First-principles data

PBE0@PBE predicts that ordered Ga0.25Al0.75N (space group P3m1, No. 156) has a computed lowest direct band-gap energy E_dir of 5.375 eV. In the lab, Ga0.25Al0.75N (alloy, P63mc) shows a band gap of 5.2 eV (film, doped, 295 K, photoluminescence). DFT-PBE gives InLiO (space group P4222, No. 93) (at 4 GPa) a lattice constant a of 6.256 Å, a lattice parameter c of 4.929 Å, a ρ_calc of 4.744 g cm⁻³, an average nearest-neighbor distance ⟨d_NN⟩ of 1.932 Å, a minimum first-shell distance around In of 2.253 Å and a maximum first-shell In–neighbour separation r_max of 2.253 Å.